Computed values

Task: estimate the HSE06 result for ordered Cd0.25Zn0.75S(100) surface [Pmn21, orthorhombic] (slab thickness = 9.6 Å).
Answer: calculated smallest direct gap 3.360 eV
Experiment gives Cd0.25Zn0.75S (alloy, P63mc) a band gap of 3.2 eV (film, optical absorption).

Task: estimate the HSE06 result for the (100) face of magnesium antimonide Mg5Sb [Cmmm, orthorhombic] (slab thickness = 8.9 Å).
Answer: calculated band gap 0.00 eV

Q: What does PBEsol give for the (001) face of V4Rh4Co intermetallic [I4/mmm, tetragonal] (slab thickness = 5.5 Å)?
A: The surface energy is 3.04 J/m2.

Q: What does r²SCAN give for the (100) face of MgLaGa2Al intermetallic [I-4m2, tetragonal] (slab thickness = 4.3 Å)?
A: The surface energy is 1.08 J/m2.

Q: What does r²SCAN give for the (110) face of MgTaIrZn intermetallic [F-43m, cubic] (slab thickness = 4.4 Å) (remark: doubtful)?
A: The work function is 4.06 eV.

Task: estimate the PBEsol result for a Cu substitutional on Fe in Rb2FeSe2O6 [R-3m, rhombohedral] (on 1 of 4 sublattice sites).
Answer: calculated gap between filled and empty levels 0.000 eV

Task: estimate the DD-r²SCANH result for a neutral vacant In site (site 5 of 6) in ordered In0.75Ga0.25Se0.5S0.5 [P3m1, trigonal] (calculated in a cell of 48 atoms) (remark: doubtful).
Answer: calculated widest gap near the Fermi level 0.996 eV, net spin moment of the cell 0.500 μB and largest spin moment on one atom 0.053 μB

Task: estimate the sX-LDA result for NaCl-type BaPo(110) surface (slab thickness = 5.0 Å).
Answer: calculated smallest direct gap 2.253 eV

Q: What does PBEsol give for FeRhPd intermetallic [P4/nmm, tetragonal]?
A: The transverse speed of sound in a polycrystal is 2.983 km/s and the elastic Debye temperature is 419.1 K.

Q: What does optB88-vdW give for a sheet of LaFI2?
A: The electron affinity is 3.88 eV.

Task: estimate the MS-B86bl result for NbW2S3Se3 [P3m1, trigonal].
Answer: density of states within about 0.4 eV of the Fermi level 0.256 states/eV per atom

Task: estimate the CHGNet 0.3.0 (machine-learned potential) result for Cu2AgNi3O6 [C2/m].
Answer: shear modulus (Hill average) 17.38 GPa, Young's modulus (Hill average) 49.36 GPa, highest zone-centre vibration of the computed cell 535.7 cm⁻¹, energy of mixing from CuNiO2 and AgNiO2 in the R-3m structure 6.329 meV/atom, Poisson's ratio (Hill average) 0.420 and longitudinal speed of sound in a polycrystal 4.515 km/s

Q: What does r²SCAN give for a neutral Nb-on-As antisite (site 6 of 6) in NbMo3As6 [Cm] (30-atom cell)?
A: The density of states within about 0.4 eV of the Fermi level is 0.439 states/eV per atom.

Q: What does sX-LDA give for the (100) face of francium gold selenide FrAuSe [Cmcm, orthorhombic] (slab thickness = 10.9 Å)?
A: The calculated band gap is 1.86 eV.

Task: estimate the PBEsol result for the (10-10) face of Ti3TaNb2Ru6 intermetallic [P-3m1, trigonal] (slab thickness = 11.4 Å).
Answer: density of states within about 0.2 eV of the Fermi level 0.758 states/eV per atom

Task: estimate the r²SCAN+SOC result for neutral antisite Mo on the Ru sublattice (next to 6 Ru, 4 Ta and 4 W) in Ta2W2MoRu5 intermetallic [P2/m, monoclinic] (calculated in a cell of 30 atoms).
Answer: density of states within about 0.4 eV of the Fermi level 0.459 states/eV per atom